Simulation summary

Within revPBE, B2 GdRh is found to have a magnetic moment of 3.5 μB per atom. As measured, GdRh (phase not stated) has a saturation moment per atom of 3.3 μB (4.2 K).

nickelous oxide (NiO) in Fm-3m was studied in vdW-DF3-opt2 (remark: in its own antiferromagnetic order), where its magnetic moment equals 0.0 μB per atom.

nickel hexathiohypodiphosphate (NiPS3) in C2/m was studied in BEEF-vdW (remark: in its own antiferromagnetic order), where its magnetic moment equals 0.0 μB per atom.

hcp Ho in P63/mmc was studied in rVV10 (remark: 4f moments left out), where its magnetic moment equals 0.0 μB per atom. As measured, Ho (P63/mmc) has a saturation moment per atom of 10.34 μB (low-temperature saturation magnetization).

Within HSE06+D3, gadolinium ferrite (GdFeO3) in Pnma (remark: in its own antiferromagnetic order) is found to have a magnetic moment of 0.0 μB per atom. When it is measured, the saturation moment per atom is 0.0098 μB (orthoferrite, in a saturating field, weak ferromagnetic moment of canted antiferromagnet).

Within r2SCAN, FeB-type manganese monoboride in Pnma is found to have a magnetic moment of 1.0 μB per atom. Experiment gives it a saturation moment per atom of 0.96 μB (extrapolated to 0 K).

rhombohedral trinickel disulphide was studied in r2SCAN0, where its magnetic moment equals 0.8 μB per atom.

WAl4 in Cm was studied in PBE0, where its magnetic moment equals 0.0 μB per atom.